First-principles data

| formula | space group | case | theory | result | experiment |
|---|---|---|---|---|---|
| AgBGeSe$_4$ | I-4 | - | GGA-PBEsol | average volume per atom 22.6 Å³/atom | - |
| C12H12N2S2 | P-1 | at 3 GPa | r2SCAN+D3(BJ) | electron effective mass 1.03 m_e | - |
| Fe$_2$O$_5$Sr$_3$ | Cmmm | - | r²SCAN | DOS near E$_F$ (about ±0.2 eV) 0.183 states/eV per atom; spin polarization near the Fermi level -40.10 %; largest single-site spin moment (m$_{max}$) 3.464 Bohr magnetons | Fe2O5Sr3 (Immm): ordered moment = 2.76 μB (for Fe, 1.4 K, neutron powder diffraction) |
| CoSbU | F-43m | - | GGA-PBEsol | magnetization M 0.66 Bohr magnetons per atom | - |
| As$_4$ReRh$_3$ | Pm | -1% biaxial strain in the (001) plane | r²SCAN | average volume per atom 15.5 Å³/atom | - |
| Hf$_2$PtW | P4/mmm | - | rSCAN | DOS near E$_F$ (about ±0.2 eV) 0.631 states/eV per atom; avg. Fermi velocity v$_F$ 4.746 10⁵ m/s | - |
| ClCuI | P1 | P1 order with 50% unlike pairs | GGA-PBEsol | DOS near E$_F$ (about ±0.4 eV) 0.539 states/eV per atom; configurational energy relative to the ordered P-1 structure containing 54% unlike pairs 9.722 meV atom⁻¹ | - |
| CoGa$_4$PtSc$_2$ | Amm2 | - | r²SCAN | formation energy per atom -0.73 eV per atom | - |